First-principles data

At the HSE06@PBE level, AlGaIn₂N₄ in I4̄ shows a calculated band gap Eg of 1.88 eV.
According to PBEsol, Sn₂NiCu₅ in Pm has an enthalpy of formation of -0.06 eV per atom.
At the GW (G₀W₀@PBE) level, 3R-AlCuO₂ shows a calculated band gap Eg of 2.93 eV.
According to PBE, kieserite (MgH₂SO₅) (remark: doubtful: it includes the strain energy of another functional's geometry) has an enthalpy of formation of -1.66 eV per atom. Measurements on it find a formation enthalpy of -382.9 kcal/mol (298 K, crystalline).
According to GFN1-xTB (tight binding), PbSi5N8 in Pm has an atomic volume of 12.3 Å3/atom.
At the PBE level, C₂GeSi₅ in Cm (remark: without LO-TO splitting) shows an ω_max(Γ) of 676 cm^-1.
According to PBEsol, Pt₆FeMn in P4/mmm has an atomic volume of 14.5 Å3/atom.
At the LDA level, Co2PtNiSi4 in Pm shows a mean density of states in a window of roughly ±0.2 eV centred on EF of 0.261 states/eV per atom.
According to rev-vdW-DF2, SnZnO2 in C2/m (remark: doubtful) has a hole effective mass mh* harmonically averaged over directions of 1.665 m₀.
At the LDA level, Si₅C₃Ge₂ in Imm2 (at a pressure of 3 GPa) shows a mean density of states in a window of roughly ±0.2 eV centred on EF of 0.186 states/eV per atom.
According to HSE06@PBE, matlockite PbFCl ((001)-plane biaxial strain: +3%) has a calculated minimum direct energy gap of 4.510 eV. In experiments on unstrained PbFCl (P4/nmm), the band gap is 5.2 eV (single crystal, reflection spectroscopy).
At the revPBE level, BaFe2HfO6 in P4/mmm shows a mean density of states in a window of roughly ±0.2 eV centred on EF of 0.598 states/eV per atom and a spin polarization near EF of -64.78 %.
According to PBE, HgPd₃ in Pm3̄m has a mean density of states in a window of roughly ±0.2 eV centred on EF of 1.055 states/eV per atom, an average band velocity magnitude at EF of 3.299 10⁵ m/s, a shear modulus (VRH average) of 33.33 GPa, a Hill-averaged Young's modulus of 92.72 GPa, an elastic stiffness constant C11 of 163.6 GPa and an elastic stiffness constant C12 of 131.2 GPa.
At the PBEsol level, Ga₂MgS₄ in Cccm shows an atomic volume of 19.8 Å3/atom. As measured, Ga2MgS4 (C2/c) has a volume of 20.81 Å³/atom (diffraction).
At the PBEsol level, Rb₂Cs₃Br₂I₃ in I4/mmm (+1.6% [001] uniaxial strain) shows an atomic volume of 50.1 Å3/atom.
According to r2SCAN, Fe13Co3 in P4/mmm (remark: doubtful: it includes the strain energy of another functional's geometry) has an enthalpy of formation of -0.10 eV per atom.
At the LDA level, Nb₂ZrHfN₄ in Pmm2 ((001)-plane biaxial strain: +2%) shows a mean density of states in a window of roughly ±0.2 eV centred on EF of 0.436 states/eV per atom.
According to MS2, SrFeCO2 in P4/mmm (spins alternating (110) planes) has a mean density of states in a window of roughly ±0.4 eV centred on EF of 0.444 states/eV per atom and a maximum atom-resolved spin moment of 1.123 μB.
According to PBE+D3(BJ), InCuCl₄ in P2/m (at a pressure of 8 GPa) has a unit-cell edge length a of 5.197 Å, a b lattice parameter of 3.585 Å, a unit-cell edge length c of 6.060 Å, a theoretical density of 4.709 g cm⁻³, a mean nearest-neighbour distance of 2.449 Å and a shortest Cu nearest-neighbour distance of 2.447 Å.
According to PBE, Pd₅PtGe₂Si in Pm has a mean density of states in a window of roughly ±0.2 eV centred on EF of 0.222 states/eV per atom.
According to GW (G₀W₀@PBE), rhombohedral NbKO₃ in R3m has a calculated band gap Eg of 3.85 eV.
At the PET-OMat-S (machine-learned potential) level, Tl₂Ge₂Cl₃Br₃ in P4̄m2 (at a pressure of 1.5 GPa) shows an atomic volume of 30.1 Å3/atom.
According to PET-OMat-S (machine-learned potential), InSc₂BN₄ in P2/m has an incompressibility of 97 GPa.
According to PBEsol, Al₃In₅P₇As in Cm ((001)-plane biaxial strain: -3%) has an atomic volume of 23.0 Å3/atom.